[LDA] Ge2STe in R3m, #160, -0.75% biaxial strain in the (0001) plane: energy relative to the unstrained structure = 0.948 meV atom⁻¹, mean in-plane stress σ∥ (positive = tensile) = -0.918 GPa
[LDA] La2PTe in P4/mmm, #123: alloy formation enthalpy from the Fm-3m parent compounds LaTe and LaP = 42.32 meV atom⁻¹
[PBEsol] A15 V3Sb in Pm-3n, #223: D_calc = 7.892 g/cm3, average nearest-neighbor distance = 2.507 angstrom, unit-cell edge length a = 4.871 angstrom, average nearest-neighbor distance at the 14-coordinate V site = 2.830 angstrom; vs experimental value: a = 4.945 Å (A15)
[PBEsol] MgZnAl4O8 in F-43m, #216: static relative permittivity = 8
[PET-MAD-S 1.6 (machine-learned potential)] MgMoN2 in P63/mmc: average κL at 300 K = 49.53 W/(m·K), phonon thermal conductivity perpendicular to the c-axis at 300 K = 60.85 W/(m·K), κL along the c axis at 300 K = 26.89 W/(m·K), average κL at 300 K (isotopically pure) = 61.51 W/(m·K)
[MEAM (force field)] rock-salt NbC, at 5 GPa (remark: without LO-TO splitting): highest Γ-point phonon frequency = 533 cm^-1; vs experimental value: NbC (Fm-3m) at ambient pressure: zone-centre TO phonon = 17 THz (zone-centre optical mode, TO and LO not distinguished)
[SevenNet-0 (machine-learned potential)] delta′-NbN in P6_3/mmc, #194, -1% biaxial strain in the (0001) plane: energy relative to the unstrained structure = 2.372 meV atom⁻¹, mean in-plane stress σ∥ (positive = tensile) = -3.381 GPa
[PET-OMAD-S (machine-learned potential)] Al2PN in R3m: B0 = 115 GPa
[PBE] NbTa2 in P-3m1, #164, on the lattice of NbMo2: DOS within ~0.2 eV of EF = 1.165 states/eV per atom, mean magnitude of the group velocity on the Fermi surface = 4.363 10⁵ m/s
[PBEsol] Y2CdHg in P4/mmm, #123: D_calc = 8.207 g/cm3, average nearest-neighbor distance = 3.183 angstrom, average distance between Cd and its 8 nearest neighbours = 3.183 angstrom, average distance between Hg and its 8 nearest neighbours = 3.183 angstrom
[r²SCAN] W3Mo in P4/mmm: cell volume per atom = 16 A^3/atom
[PBE] GaBAs2 in P-4m2, #115, -2.4% biaxial strain in the (001) plane: energy relative to the unstrained structure = 12.45 meV atom⁻¹, mean in-plane stress σ∥ (positive = tensile) = -4.461 GPa
[PBEsol] Ta in Im-3m, #229: D_calc = 16.98 g/cm3, average nearest-neighbor distance = 2.843 angstrom, unit-cell edge length a = 3.283 angstrom, average nearest-neighbor distance at the 8-coordinate Ta site = 2.843 angstrom; vs experimental value: density = 16.66 g/cm³ (bcc, 298 K), a = 3.303 Å (body-centered cubic, 293 K)
[SevenNet-l3i5 (machine-learned potential)] tetragonal HfH2: cell volume per atom = 9 A^3/atom; vs experimental value: volume = 8.77 Å³/atom (diffraction)
[PBE] Ta3VC4 in Cmmm, #65: cell volume per atom = 11 A^3/atom
[RPBE] zinc-blende GaAs in F-43m, #216, at 4 GPa: directional harmonic mean hole mass ⟨1/mh*⟩⁻¹ = 0.117 mₑ; vs experimental value: GaAs (F-43m) at ambient pressure: hole mass = 0.5 m_e (298 K)
[PBE] TiSiC2 in R3m, #160, +1% uniaxial strain along [1-100]: theoretical lowest direct band-gap energy E_dir = 1.411 eV
[PBEsol] sederholmite (NiSe): DOS within ~0.2 eV of EF = 0.632 states/eV per atom, mean magnitude of the group velocity on the Fermi surface = 4.171 10⁵ m/s, isotropic shear modulus μ (Hill approximation) = 30.20 GPa, Young's modulus (Voigt–Reuss–Hill average) = 84.43 GPa, c11 = 188.5 GPa, c12 = 129.9 GPa
[SevenNet-l3i5 (machine-learned potential)] fluorite CeO2, +0.75% biaxial strain in the (001) plane: cell volume per atom = 14 A^3/atom; vs experimental value: unstrained CeO2 (Fm-3m): volume = 13.19 Å³/atom (295 K, diffraction)
[PBEsol] Ca6AsP2I3 in C2/m (remark: doubtful): electron band mass = 0.43 mₑ
[PBEsol] SrGa4 in I4/mmm: DOS within ~0.2 eV of EF = 0.215 states/eV per atom, ħω_p (directional average) = 4.714 eV, bare in-plane plasma frequency ωp,ab = 5.372 eV, unscreened plasma frequency along c = 2.990 eV, ρ × λ (directional average) = 22.30 10⁻¹⁶ Ω m², basal-plane resistivity scaling figure of merit (ρ0λ) = 17.79 10⁻¹⁶ Ω m²
[vdW-DF-C09] rock-salt BaSe in Fm-3m, -0.5% uniaxial strain along [110] (remark: doubtful): electron band mass = 0.36 mₑ
[r²SCAN] hexagonal WC: DOS within ~0.2 eV of EF = 0.130 states/eV per atom, ħω_p (directional average) = 3.123 eV, bare in-plane plasma frequency ωp,ab = 3.152 eV, unscreened plasma frequency along c = 3.065 eV, ρ × λ (directional average) = 28.26 10⁻¹⁶ Ω m², basal-plane resistivity scaling figure of merit (ρ0λ) = 26.69 10⁻¹⁶ Ω m²
[PBEsol] YNi2 in Fd-3m, #227: resistivity ρ at 300 K = 22 μΩ·cm; vs experimental value: YNi2 (F-43m): resistivity = 123.2 μΩ cm (polycrystal, 300 K)
[PBEsol] C15 CaAl2 in Fd-3m: unit-cell edge length a = 7.949 angstrom, D_calc = 2.487 g/cm3, average nearest-neighbor distance = 2.972 angstrom; vs experimental value: a = 8.04 Å (C15 (Cu2Mg type), diffraction), density = 2.405 g/cm³ (X-ray density)
[r²SCAN] AlB2-type VB2, +6.75% shear strain between [0001] and [11-20]: EPC constant λ = 0.344, average distance an electron travels between collisions at 300 K = 8.741 nm
[PBEsol] TaV2 Laves phase in Fd-3m, #227: EPC constant λ = 0.867, average distance an electron travels between collisions at 300 K = 1.633 nm
[PBEsol] zinc-blende CdSe: electron band mass = 0.05 mₑ; vs experimental value: CdSe (F-43m): electron mass = 0.119 m_e (film, doped, 10.5 nm, 4.2 K, cyclotron resonance)
[PBEsol] Cu3Ir in Pm-3m, #221: D_calc = 13.12 g/cm3, average nearest-neighbor distance = 2.578 angstrom, unit-cell edge length a = 3.646 angstrom, average distance between Ir and its 12 nearest neighbours = 2.578 angstrom, average distance between Cu and its 12 nearest neighbours = 2.578 angstrom
[optB88-vdW] NiAs-type PtSn in P63/mmc, at 4 GPa: DOS within ~0.2 eV of EF = 0.389 states/eV per atom, mean magnitude of the group velocity on the Fermi surface = 9.250 10⁵ m/s
[HSE03] LiMgAs in F-43m, at 5 GPa: theoretical lowest direct band-gap energy E_dir = 2.842 eV
[PBE] MgZnO2 in P-4m2, #115, -1.6% biaxial strain in the (100) plane: directional harmonic mean hole mass ⟨1/mh*⟩⁻¹ = 0.829 mₑ, energy relative to the unstrained structure = 4.342 meV atom⁻¹, mean in-plane stress σ∥ (positive = tensile) = -3.350 GPa